Simulation summary

perturbation theory (r²SCAN) predicts that AgPN2 [I-42d] (temperature: 900, bands: hse06, carriers: holes, doping: 19) has an ε∞ (AMSET input) of 5.5.

r²SCAN, from the Fermi surface predicts that MgV4Ru5 [P4/mmm] has an average plasma frequency of 3.66 eV.

r²SCAN predicts that the (331) facet of Cu7Ag [Fm-3m] has a γ_surf of 1.6 J m-2.

r²SCAN gives Zr3Ga5 [Cmcm] a formation energy of -0.7 eV per atom.

r²SCAN gives Sc4Rh7As6 [Im-3m] a crystallographic density Dx of 8.31 g cm⁻³, an E_hull (compound itself excluded from the hull) of -21 meV atom⁻¹, an E_coh of 5.23 eV per atom and a density of states at the Fermi level of 0.40 per eV per atom.

r²SCAN predicts that Hf2GaSi [P21/m] has a resistivity ρ at 300 K of 20 micro-ohm cm.

HSE06+D3 gives Li2(OH)I [Pnma] a V/N of 18 Å3/atom. In the lab, it shows a volume of 19.12 Å³/atom (diffraction).

r²SCAN gives Ca3Ag2In9 [Immm] a formation energy of -0.4 eV per atom.

r²SCAN+rVV10 predicts that KCuSe [P63/mmc] has a crystallographic density Dx of 4.27 g cm⁻³, an E_hull (compound itself excluded from the hull) of 11 meV atom⁻¹ and an E_coh of 3.39 eV per atom.

HSE06 predicts that N2O [Pnma] has a calculated Eg (direct) of 7.64 eV.

r²SCAN predicts that the (100) facet of TiGeO4 [Cmmm] has a valence band maximum below the vacuum level of 7.8 eV.

r²SCAN predicts that MgGe(BO3)2 [R-3] has a lattice contribution to the thermal conductivity at 300 K, maximized over direction (Boltzmann equation, r2SCAN functional) of 22.30 W m⁻¹ K⁻¹.

r²SCAN+rVV10 gives the (001) surface of NdBrF2 [P21/m] (remark: 4f levels left out) a valence band maximum below the vacuum level of 7.9 eV.

DD-r²SCANH with spin-orbit coupling gives Mg2InAsN4 [Pmn21] an Eg^dir − Eg (DD-r2SCANH) of 0.06 eV.

r²SCAN+rVV10 predicts that InSnSe [R-3m] (orbitals: In Se Sn) has a monolayer ionization potential of 4.74 eV, a vacuum level difference across the freestanding monolayer of 0.00 eV, a calculated ΔEg (free-standing 1L − bulk) of 0.00 eV, an isolated-layer net areal moment density m/A of 0 μB per nm² and an exfoliation energy normalised by in-plane area of 17.0 meV/Å^2.

r²SCAN+rVV10 gives BaMg2P2 [P-3m1] a calculated Eg (direct) of 2.07 eV.

r²SCAN gives Ba5Ag6 [Cmmm] a shear modulus G of 12 GPa and a modulus of elasticity in tension of 30 GPa.

r²SCAN gives Tl2Ti4O9 [C2/m] a formation energy of -2.8 eV per atom.

r²SCAN gives Tm2TeO6 [P42/mnm] a shear modulus G of 84 GPa and a modulus of elasticity in tension of 218 GPa.

r²SCAN gives Y5Ge3 [P63/mcm] a r2SCAN square-wire resistivity ρ (w = 8 nm, T = 300 K, any SOC correction included) of 146.4 micro-ohm cm, a Drude relaxation time at 300 K (r2SCAN, with any spin-orbit correction) of 14.6 fs, an electron-phonon resistivity at 77 K in the Ziman approximation of 21.91 micro-ohm cm, a r2SCAN plasma energy including any spin-orbit correction of 1.65 eV, a d ln ρe-ph/dT at T = 300 K (r2SCAN, SOC-corrected where applicable) of 0.354 % per K and a resistivity anisotropy ρ_max/ρ_min (r2SCAN, with any spin-orbit correction) of 1.05.

r²SCAN+rVV10 gives SrYAgS3 [C2/m] a total magnetic moment per atom of 0.0 μB per atom.

r²SCAN's bands fitted to HSE06's (with spin-orbit coupling) predicts that KAlSb4 [Pnma] (temperature: 600, bands: hse06, carriers: electrons, doping: 19) has an E_CBM − E_VBM of the bands used (HSE06+SOC) of 0.66 eV.

PBEsol gives ordered AgIn0.5Al0.5SeS [C2] (temperature: 300) a c-axis lattice thermal conductivity at 300 K (BTE, PBEsol) of 0.68 W m⁻¹ K⁻¹.

r²SCAN gives Sr2Ag5Zn5 [Pmmm] a bulk modulus B0 of 68 GPa.

r²SCAN+rVV10 predicts that ZrNi2Al5 [I4/mmm] has a crystallographic density Dx of 4.96 g cm⁻³, an E_hull (compound itself excluded from the hull) of -1 meV atom⁻¹, an E_coh of 4.93 eV per atom and a density of states at the Fermi level of 0.29 per eV per atom.

r²SCAN predicts that Hf3Ir [I-42m] has a degree of current spin polarization (negative when minority-spin dominated) of -1 %, a smallest principal plasma frequency of 1.56 eV, a maximum plasma frequency over all directions of 2.18 eV, a resistivity–MFP product of 26.6 10⁻¹⁶ Ω m², a best-axis ρλ product of 18.7 10⁻¹⁶ Ω m² and a ρλ along the worst axis of 33.8 10⁻¹⁶ Ω m².

r²SCAN predicts that ZnGa2GeN4 [Pmn21] (temperature: 300, grain: 20) has a lattice contribution to the thermal conductivity at 300 K, maximized over direction (Boltzmann equation, r2SCAN functional) of 97.76 W m⁻¹ K⁻¹, a r2SCAN-BTE orientationally averaged lattice thermal conductivity at 300 K in the isotopically pure limit of 100.50 W m⁻¹ K⁻¹, a Γ_4ph/Γ_total of heat-carrying phonons at 300 K (r2SCAN, BTE) of 3.7 %, a phonon mean free path at which the normalized cumulative κL reaches 0.5 (BTE with r2SCAN, T = 300 K) of 585.0 nm, a lattice thermal conductivity along the a axis at 300 K from the Boltzmann transport equation with r2SCAN of 88.46 W m⁻¹ K⁻¹ and a lattice thermal conductivity along the b axis at 300 K (BTE, r2SCAN) of 90.47 W m⁻¹ K⁻¹.

r²SCAN+U gives Cd3Ni3(AsO4)4 [P21/c] a bulk modulus B0 of 70 GPa.

r²SCAN predicts that Hf4GaC2 [Cmcm] has a crystallographic density Dx of 12.21 g cm⁻³, an E_hull (compound itself excluded from the hull) of 35 meV atom⁻¹, an E_coh of 7.10 eV per atom and a density of states at the Fermi level of 0.41 per eV per atom.

r²SCAN, from the optical spectrum predicts that Ta4AlC3 [P63/mmc] has an intraband plasma energy ħω_p of 3.53 eV.

Boltzmann equation in r²SCAN gives Bi3InS6 [P21/m] (temperature: 300) an average κL at 300 K (BTE, r2SCAN) of 0.92 W m⁻¹ K⁻¹, a lattice thermal conductivity along the least conductive direction at 300 K (dispersion-corrected r2SCAN) of 0.431 W m⁻¹ K⁻¹, a r2SCAN Boltzmann-transport lattice thermal conductivity anisotropy (highest/lowest direction) at 300 K of 3.59, a r2SCAN+vdW average phonon linewidth-to-frequency ratio at 300 K of 5.9 % and an off-diagonal share of the lattice thermal conductivity at 300 K from r2SCAN Boltzmann transport of 29.93 %.

r²SCAN predicts that the (31-42) facet of huntite-type GdGa3(BO3)4 has a γ_surf of 1.2 J m-2.